[vdW-DF-C09] NbScP₂Br₂ (Pm, #6): mean atomic volume = 23 A^3/atom
[AM05] MgHgSeTe (R3m, #160): mean atomic volume = 31 A^3/atom
[PBE] B2 MnNi: mean atomic volume = 12 A^3/atom [experiment: volume 13.23 Å³/atom (diffraction)]
[LDA] B₅P₃As₂ (R3m, #160): mean atomic volume = 12 A^3/atom
[EAM (force field)] L10 AlTi: mean atomic volume = 17 A^3/atom
[SevenNet-l3i5 (machine-learned potential)] NiCo₂RuSi₈ (P4/mmm, #123): mean atomic volume = 13 A^3/atom
[GFN1-xTB (tight binding)] MnP-type NiSi (Pnma) (remark: doubtful: it relaxed to a cell whose proportions differ from the given one's by over 8%): mean atomic volume = 14 A^3/atom [experiment: volume 12.10 Å³/atom (diffraction)]
[MACE-MPA-0 (machine-learned potential)] Al₂GaInO₆ (R3, #146), under biaxial strain of -3.6% in the (0001) plane: mean atomic volume = 10 A^3/atom